Computed values

At the PET-MAD-S 1.6 (machine-learned potential) level, Hg4S2SeTe (P-4m2) (remark: without LO-TO splitting) shows an ω_max(Γ) of 227 cm-1. According to PBEsol, trigonal Al₂Ru₇ (No. 164) (using the Fe₇Al₂ cell parameters) (remark: without LO-TO splitting) has an ω_max(Γ) of 481 cm-1. At the PET-OMAD-S (machine-learned potential) level, gahnite (Al₂ZnO₄) (uniaxial [110] strain of -1.5%) (remark: without LO-TO splitting) shows an ω_max(Γ) of 753 cm-1. When unstrained Al2ZnO4 (Fd-3m) is measured, the highest zone-centre phonon is 758 cm⁻¹ (single crystal, Raman). According to PBEsol, tetragonal ordered Mg₀.₂Cd₀.₈O (No. 87) (remark: without LO-TO splitting) has an ω_max(Γ) of 421 cm-1.